{"compound": "ScAlN2", "space_group": "P4/mmm, tetragonal", "method": "r2SCAN", "volume [Å³/atom]": 10}
{"compound": "In4As3Sb", "space_group": "I-42m, tetragonal", "method": "MACE-MPA-0 (machine-learned potential)", "volume [Å³/atom]": 31}
{"compound": "dreyerite (BiVO4)", "method": "PBE", "volume [Å³/atom]": 15, "experiment": "volume 14.63 Å³/atom (diffraction)"}
{"compound": "ZrTiO4", "space_group": "I41/a, tetragonal", "method": "PBEsol", "volume [Å³/atom]": 11}
{"compound": "HgSb4", "space_group": "P21/c, monoclinic", "method": "PET-OMAD-S (machine-learned potential)", "volume [Å³/atom]": 31}
{"compound": "Cs3KBr2I2", "space_group": "R-3m, rhombohedral", "method": "SevenNet-0+D3(BJ) (machine-learned potential)", "remark": "doubtful: it relaxed to a cell whose proportions differ from the given one's by over 8%", "volume [Å³/atom]": 49}
{"compound": "CoNiPtSi6", "space_group": "Imm2, orthorhombic", "method": "PBEsol", "volume [Å³/atom]": 14}
{"compound": "Be2Pb2As3P", "space_group": "R3m, rhombohedral", "method": "PET-OMAD-S (machine-learned potential)", "volume [Å³/atom]": 22}
{"compound": "In3As2Sb", "space_group": "P3m1, trigonal", "method": "SevenNet-l3i5+D3(BJ) (machine-learned potential)", "volume [Å³/atom]": 31}
{"compound": "InGaAlP3", "space_group": "Cm, monoclinic", "method": "PET-MAD-S 1.6 (machine-learned potential)", "volume [Å³/atom]": 22}
{"compound": "GeC", "space_group": "R-3m, rhombohedral", "method": "r2SCAN", "volume [Å³/atom]": 12}
{"compound": "wurtzite InN", "space_group": "P63mc", "method": "PBEsol", "volume [Å³/atom]": 15, "experiment": "volume 15.39 Å³/atom (diffraction)"}
{"compound": "L10 NiFe", "space_group": "P4/mmm, tetragonal", "method": "PET-OMat-S (machine-learned potential)", "volume [Å³/atom]": 11, "experiment": "volume 11.49 Å³/atom (diffraction)"}
{"compound": "SnGeCSi2", "space_group": "Cm", "method": "LDA", "volume [Å³/atom]": 18}
{"compound": "MgCdCl4", "space_group": "C2/m, monoclinic", "method": "MACE-MPA-0+D3(BJ) (machine-learned potential)", "volume [Å³/atom]": 23}
{"compound": "MgZnSn2O6", "space_group": "R3", "method": "rigid-ion Morse (force field)", "volume [Å³/atom]": 11}
{"compound": "YTiSi", "space_group": "P4/nmm, tetragonal", "method": "PET-OMat-S (machine-learned potential)", "volume [Å³/atom]": 21}
{"compound": "In2Ga2P3As", "space_group": "Pmm2, orthorhombic", "method": "MACE-MPA-0 (machine-learned potential)", "volume [Å³/atom]": 24}
{"compound": "AgPt", "space_group": "P4/mmm, tetragonal", "method": "revPBE", "volume [Å³/atom]": 17}
{"compound": "Nb2Mo2Se3S3", "space_group": "Pm, monoclinic", "method": "PET-OMat-S (machine-learned potential)", "volume [Å³/atom]": 19}
{"compound": "B11 TiAg", "space_group": "P4/nmm", "method": "EAM (force field)", "volume [Å³/atom]": 18, "experiment": "TiAg (P4/mmm): volume 17.17 Å³/atom (diffraction)"}
{"compound": "Sr2NbTiO6", "space_group": "P4/mmm", "method": "PBE", "volume [Å³/atom]": 13}
{"compound": "TiGe2O6", "space_group": "C2/c", "method": "PET-OMat-S (machine-learned potential)", "volume [Å³/atom]": 13}
{"compound": "TiNbO4", "space_group": "Cmmm, orthorhombic", "method": "PET-OMat-S (machine-learned potential)", "volume [Å³/atom]": 12}
{"compound": "CoCuAl", "space_group": "F-43m, cubic", "method": "PBE", "volume [Å³/atom]": 14}
{"compound": "Ba2ZnAsBi", "space_group": "Ima2", "method": "PBEsol", "volume [Å³/atom]": 33}
{"compound": "FePd", "space_group": "R-3m, rhombohedral", "method": "SevenNet-0 (machine-learned potential)", "volume [Å³/atom]": 14}
{"compound": "GeO2", "space_group": "P6322, hexagonal", "method": "r2SCAN", "volume [Å³/atom]": 18, "experiment": "GeO2 (P42/mnm): volume 9.20 Å³/atom (diffraction)"}
{"compound": "Ge3Sn", "space_group": "Cm, monoclinic", "method": "LDA", "volume [Å³/atom]": 25}
{"compound": "TaNbC2", "space_group": "P4/mmm, tetragonal", "method": "PET-OMat-S (machine-learned potential)", "volume [Å³/atom]": 11}
{"compound": "MgZnO2", "space_group": "Cm, monoclinic", "method": "SevenNet-0 (machine-learned potential)", "volume [Å³/atom]": 12}
{"compound": "Sn2Si2GeC3", "space_group": "R3m", "method": "PBE", "volume [Å³/atom]": 16}